First-principles data

DFT (PBEsol) predicts that TiPt2Se4Te2 [P-3m1] has a net magnetic moment μ of 0.0 μB per atom. DFT (PBEsol) predicts that MgCdGe<sub>4</sub> [P2/m] has an average volume per atom of 21 A^3/atom. r²SCAN+rVV10 predicts that 2H-VTe2 [P63/mmc] has a net magnetic moment μ of 0.3 μB per atom. r²SCAN+D3(BJ)-ATM gives ZnY<sub>2</sub>ScN [P4/mmm] an average volume per atom of 20 A^3/atom. PBEsol+SOC predicts that VRe [Pm-3m] has a ΔE<sub>f</sub> of -0.3 eV atom⁻¹. DFT (r2SCAN) gives La<sub>2</sub>PtO<sub>2</sub> [I4/mmm] a lattice parameter a of 3.954 angstrom, a length of lattice vector c of 12.80 angstrom, a calculated density of 8.378 g cm⁻³ and a mean nearest-neighbour (NN) spacing of 2.561 angstrom. DFT (PBEsol) predicts that LuBiO<sub>4</sub> [C2/c] (remark: doubtful) has a mean high-frequency relative permittivity of 7.374 and a mean long-wavelength refractive index of 2.716. DFT (PBEsol) predicts that Fr2RbBiF6 [Fm-3m] has a bulk modulus B of 29 GPa. DFT (r2SCAN) predicts that MgCd2Se3 [P-3m1] has an average volume per atom of 22 A^3/atom. MACE-MPA-0 (machine-learned potential) gives K<sub>3</sub>TaSeTe<sub>3</sub> [R3m] (uniaxial [1-100] strain of +2.4%) a total energy per atom referenced to zero strain of 0.782 meV atom⁻¹ and a uniaxial stress σ (positive in tension) of 0.275 GPa. r²SCAN+SOC predicts that Hf2Nb2CN3 [Cmmm] has an average volume per atom of 11 A^3/atom. MS-B86bl predicts that TaAu [P4/nmm] has a D(E) averaged from about 0.2 eV below to about 0.2 eV above E<sub>F</sub> of 0.751 states/eV per atom and a mean magnitude of the group velocity on the Fermi surface of 5.250 10⁵ m/s. DFT (LDA) gives MnFe2Co3 [P4/mmm] (remark: doubtful: it includes the strain energy of another functional's geometry) a ΔE<sub>f</sub> of 0.0 eV atom⁻¹. hybrid DFT (HSE06) predicts that InGa<sub>3</sub>P<sub>2</sub>Sb<sub>2</sub> [Pm] (uniaxial [100] strain of -3%) has an average volume per atom of 25 A^3/atom. DFT (PBEsol) predicts that VP2 [C2/m] (-0.8% uniaxial strain along [001]) has a lowest ω<sub>opt</sub>(Γ) (< 0 if imaginary) of 219.3 cm⁻¹. DFT (PBEsol) predicts that Li<sub>2</sub>CN<sub>2</sub> [I4/mmm] (remark: without LO-TO splitting) has a highest Γ-point phonon frequency of 2062 cm⁻¹. Experiment gives it a highest zone-centre phonon of 2035 cm⁻¹ (powder, diffuse-reflectance FTIR). DFT (r2SCAN) predicts that BaY<sub>2</sub>S<sub>2</sub>Se<sub>2</sub> [Cccm] has a static dielectric constant ε<sub>0</sub> of 10. HISS+SOC gives BeO [Fm-3m] a computed band gap of 11.7 eV. In the lab, BeO (wurtzite, P63mc) shows a band gap of 10.6 eV. hybrid DFT (HSE06) gives TiAgCu<sub>4</sub> [F-43m] a ΔE<sub>f</sub> of 0.0 eV atom⁻¹. DFT (r2SCAN) gives TaAuPtNi [I-4m2] (on the lattice of TaIrPtNi) a D(E) averaged from about 0.2 eV below to about 0.2 eV above E<sub>F</sub> of 0.857 states/eV per atom, a mean magnitude of the group velocity on the Fermi surface of 2.190 10⁵ m/s, a largest single-site spin moment (m<sub>max</sub>) of 0.000 Bohr magnetons, an orientationally averaged unscreened plasma frequency of 3.167 eV, an intraband plasma frequency ω<sub>p</sub> (E ∥ ab) of 3.369 eV and a c-axis Drude plasma frequency of 2.717 eV. r²SCAN+D3(BJ) predicts that In<sub>2</sub>S [P-3m1] has an average volume per atom of 25 A^3/atom. DFT (PBEsol) gives Mg<sub>2</sub>Cu<sub>3</sub>S<sub>4</sub>Te [R3m] (uniaxial [0001] strain of -3%) an average volume per atom of 20 A^3/atom. DFT (r2SCAN) predicts that Zn6S2TeSe3 [P1] (+1.5% uniaxial strain along [001], other dimensions held) has a computed minimum direct band gap of 1.822 eV. DFT (r2SCAN) gives MgZnTh<sub>2</sub>N<sub>4</sub> [Pmm2] a lattice parameter a of 3.689 angstrom, a b lattice parameter of 4.230 angstrom, a length of lattice vector c of 8.060 angstrom, a calculated density of 8.050 g cm⁻³ and a mean nearest-neighbour (NN) spacing of 2.242 angstrom. PET-OMAD-S (machine-learned potential) gives PbGaAlS<sub>4</sub> [P4/nbm] (remark: without LO-TO splitting) a highest Γ-point phonon frequency of 463 cm⁻¹. DFT (PBEsol) gives BaCu2As2 [P4/nmm] (+2.4% shear strain between [001] and [100]) a D(E) averaged from about 0.2 eV below to about 0.2 eV above E<sub>F</sub> of 0.381 states/eV per atom, a total energy per atom referenced to zero strain of 2.195 meV atom⁻¹ and a τ<sub>shear</sub> of 1.510 GPa. r²SCAN+rVV10 gives Au<sub>3</sub>ZnAl<sub>2</sub> [P4/mmm] a ΔE<sub>f</sub> of -0.2 eV atom⁻¹. DFT (r2SCAN) predicts that ZnMoN<sub>2</sub> [P6<sub>3</sub>/mmc] has an average volume per atom of 10 A^3/atom. DFT (PBEsol) predicts that PdTe<sub>2</sub> [Pa-3] has a v<sub>L</sub> (polycrystal) of 3.925 km s⁻¹, a transverse acoustic velocity v<sub>T</sub> in polycrystalline form of 1.829 km s⁻¹ and a Debye temperature Θ<sub>D</sub> from the average sound velocity of 213.5 K. In experiments on PdTe2 (trigonal CdI2 type, P-3m1), the Debye temperature is 202 K (single crystal, calorimetric, thermal relaxation calorimetry). r²SCAN+D3(BJ) gives LiAgGa<sub>2</sub>Se<sub>4</sub> [I-4] a mean high-frequency relative permittivity of 6.348 and a mean long-wavelength refractive index of 2.520. r²SCAN+SOC predicts that Rb<sub>2</sub>PdF<sub>5</sub> [P4/mmm] (biaxially strained by +2.4% in the (100) plane) has an average volume per atom of 20 A^3/atom. hybrid DFT (HSE06) gives CoPt2Ni [P4/mmm] an average volume per atom of 14 A^3/atom.